Simulation summary

| formula | space group | case | measured | theory | remark | result |
|---|---|---|---|---|---|---|
| VCo2B4 | Immm | - | - | r2SCAN | - | volume 7.7 Å³/atom |
| BiCo2O6 (2-1-12) surface | P-31m | - | - | r²SCAN+rVV10 | - | surface energy per unit area 1.23 J/m^2 |
| Pd3S (001) surface | Cmcm | - | - | r2SCAN | - | surface energy per unit area 1.06 J/m^2 |
| Ca2AlNbO6 | Fm-3m | - | - | DD-r²SCANH with spin-orbit coupling | - | energy by which the lowest direct gap exceeds the band gap with the DD-r2SCANH functional 0.00 eV |
| SrAg2SnS4 | I222 | - | - | HSE06 with spin-orbit coupling | - | difference between the direct and fundamental band gaps (HSE06+SOC) 0.74 eV; HSE06 energy gap without minus with spin-orbit interaction 0.00 eV |
| ditungsten boride (W2B) | Cmcm | - | - | r2SCAN | - | net magnetization 0.00 Bohr magnetons per atom |
| VF3 | R-3c | (10-14) surface | - | r²SCAN+rVV10 | - | electron affinity (semilocal DFT) 6.63 eV; semilocal ionization energy 7.17 eV |
| ScZn11Al (20-1) surface | C2/m | - | - | r2SCAN | - | surface energy per unit area 1.12 J/m^2 |
| Pb3CdSe4 | R-3m | neutral missing Pb atom | - | r²SCAN+rVV10 | - | total magnetic moment difference (cell with one vacancy minus perfect cell) 0.00 μB |
| Ruddlesden-Popper Ba2ZrO4 (001) surface | I4/mmm | - | - | the study of adsorption in HSE06 (starting from r²SCAN's structures) | - | fluorine adsorption energy calculated with the HSE06 hybrid functional 0.79 eV |
| BaTa2O6 | Pbam | (010) surface | - | r2SCAN | - | r2SCAN-calculated energy of nondissociative adsorption of H2 -0.08 eV |
| trithiazyl trifluoride (N3S3F3) | R-3 | (12-32) surface | - | r²SCAN+rVV10 | - | surface energy per unit area 0.15 J/m^2 |
| Pr4Cu3Bi8 | P-42m | (001) surface | - | r2SCAN | perhaps lowered by a distortion | surface energy per unit area 0.70 J/m^2 |
| Ba3SrHfO6 | R-3c | - | - | HSE06 | - | computed min. direct gap 5.07 eV; computed band gap with SOC 4.97 eV; theoretical density 6.63 g/cm³; energy above the lowest-energy combination of other phases 31 meV/atom |
| carbon dioxide phase I | - | substitutional As impurity at the O site | - | r²SCAN+rVV10, against HSE06's band edges | relaxed again to a volume 8% smaller than its try's | donor transition level below the conduction band minimum 5.77 eV; acceptor energy level EA measured from the top of the valence band 6.16 eV; depth of the defect's deepest level from the nearer band edge 2.97 eV; defect-related photoluminescence (PL) peak energy 5.20 eV; defect capture barrier Eb (classical) 6.98 eV |
| Mg3Rh3Sn (10-11) surface | R-3m | - | - | RPA, on RPBE's structures | - | RPA adsorption energy of CO -2.05 eV |
| ordered Hf0.5Ti1.5C (0001) surface | P-3m1 | - | - | r2SCAN | - | H adsorption energy (r2SCAN) -1.51 eV |
| alpha-sodium metavanadate | - | - | NaVO3 (Cc): volume 13.74 Å³/atom (diffraction) | HSE06 | - | volume 14.3 Å³/atom |
| Pd3Al (110) surface | Pm-3m | - | - | r2SCAN | - | E_vac − EF 4.49 eV |
| Ni6AlSi (112) surface | P4/mmm | - | - | r2SCAN | - | H adsorption energy (r2SCAN) -0.96 eV; S adsorption energy (r2SCAN) -2.10 eV; E_ads(H) − E_ads(S) (r2SCAN) 1.14 eV |
| ZrPtGa | P-62c | - | - | r2SCAN | - | theoretical density 11.23 g/cm³; energy above the lowest-energy combination of other phases -86 meV/atom; cohesive energy (E_coh) 5.82 eV atom⁻¹; N(EF) 0.36 per eV per atom |
| Sc3MgPt2 (111) surface | Fd-3m | - | - | r2SCAN | - | surface energy per unit area 1.23 J/m^2 |
| DyPdTl (11-21) surface | P-62m | - | - | RPBE | - | DFT (RPBE) adsorption energy for H* -0.43 eV |
| GdRhIn | P-62m | (11-21) surface | - | RPBE | - | DFT (RPBE) adsorption energy for H* -0.32 eV; ΔE_ads(CH3) at the RPBE level 0.72 eV; RPBE adsorption energy of H relative to that of CH3 -1.05 eV |
| 3R-silver gallium oxide | - | - | - | r2SCAN | - | E_form -1.42 eV atom⁻¹ |
| VFe4 (115) surface | Fmmm | - | - | r2SCAN | - | surface energy per unit area 2.63 J/m^2 |
| Ba2LaInSe5 | Cmc21 | - | - | HSE06 | - | computed band gap Eg 1.92 eV |
| Mn6AuAs7O24 | P21/m | neutral O vacancy | - | r²SCAN+U | - | total magnetic moment difference (cell with one vacancy minus perfect cell) 0.00 μB |
| Ca3PtZn2 | Pnma | - | - | r2SCAN | - | E_form -0.54 eV atom⁻¹ |
| SiO2 | C2/m | - | SiO2 (crII): formation enthalpy -910.7 kJ/mol (298.15 K) | r²SCAN+rVV10 | - | E_form -3.01 eV atom⁻¹ |
| Sr16RuSi7O32 | P1 | - | - | r²SCAN0 | - | volume 14.0 Å³/atom |
| Ga3SiCN3 | Pm | - | - | HSE06 with spin-orbit coupling where it matters, at 300 K | - | electron density-of-states effective mass (HSE06) 0.27 m0 |